We ran DFT (PBEsol) on cubic Sr3AsSb (Pm-3m, no. 221) (at 0.5 GPa) and found that its calculated energy band gap is 0.2 eV. When GeSi3O8 (C2/m) is calculated with r2SCAN meta-GGA (remark: doubtful: it includes the strain energy of another functional's geometry), the E_f is -2.6 eV/atom. When SnSi3 (P-4m2) (-1% biaxial strain in the (110) plane) is calculated with SevenNet-0 (machine-learned potential), the volume is 23 A^3/atom. We ran DFT (PBEsol) on BaSrF2Cl2 (Imma) and found that its calculated minimum vertical band gap is 5.518 eV. When trigonal Hf5S2Se8 (P-3m1, no. 164) (+1.5% biaxial strain in the (0001) plane) is calculated with HSE06@PBE, the calculated energy band gap is 1.2 eV. Experiment gives unstrained HfS0.4Se1.6 (alloy, CdI2-type layered hexagonal, P-3m1) a band gap of 1.35 eV (300 K, optical absorption). When 10H-silicon carbide (P3m1, no. 156) is calculated with HSE06@PBE, the calculated energy band gap is 3.0 eV. In the lab, SiC (hexagonal, P63mc) shows a band gap of 2.86 eV (single crystal). When trigonal Cu6TeSe5 (P3m1, no. 156) (+2% biaxial strain in the (0001) plane) is calculated with DFT (PBE) (remark: doubtful: the k-mesh, or the interpolation on it, may be too coarse), the DOS near E_F (about ±0.4 eV) is 0.386 states/eV per atom. We ran GFN1-xTB (tight binding) on trigonal TiWS2Se2 (P3m1, no. 156) (at 1.5 GPa) and found that its DOS near E_F (about ±0.2 eV) is 0.565 states/eV per atom.